Simulation summary

1. Th3P4-type La3S4: r2SCAN+D3 second-order elastic constant C33 124 GPa, second-order elastic constant C44 32.1 GPa, second-order elastic constant C66 32.1 GPa
2. wurtzite zinc sulfide: r2SCANh (remark: of the electrons alone, at long wavelengths) optical refractive index 2.27, birefringence Δn 0.0218 [lab value: ZnS (phase not stated): refractive index = 2.3 (visible spectrum); ZnS (wurtzite, P63mc): size of the birefringence = 0.004 (single crystal, at 1400 nm)]
3. half-Heusler HfCoSb: r2SCAN+rVV10 theoretical smallest direct band-gap energy Eg,dir 2.06 eV
4. TaCl4 (space group C2/m): r2SCAN-L E_f -1.5 eV atom⁻¹ [lab value: formation enthalpy = -705 kJ/mol (monoclinic, 298 K)]
5. rhodochrosite (MnCO3) (space group R-3c): vdW-DF-cx volume 10 Å³ per atom [lab value: volume = 10.29 Å³/atom (295 K, diffraction)]
6. ThRh3 (space group Pm-3m): r2SCAN0 lattice parameter a 4.077 angstrom [lab value: a = 4.148 Å (L1_2)]
7. manganese germanium diphosphide chalcopyrite: PBE0 theoretical band gap Eg 2.7 eV
8. spinel mercury indium sulfide: r2SCAN+D4 volume 23 Å³ per atom [lab value: volume = 22.57 Å³/atom (diffraction)]
9. Bi2CdS4 (space group C2/m, monoclinic), based on the r²SCAN-rVV10 crystal structure: HISS theoretical smallest direct band-gap energy Eg,dir 2.42 eV
10. chalcopyrite silver aluminum sulfide (space group I-42d, tetragonal): rev-vdW-DF2 volume 21 Å³ per atom [lab value: volume = 20.80 Å³/atom (diffraction)]
11. rubidium hexaiodotellurate (space group Fm-3m, cubic): DFT-PBEsol volume 42 Å³ per atom
12. fcc Ca (space group Fm-3m): r2SCAN+D4 K0 20 GPa [lab value: bulk modulus = 17.6 GPa]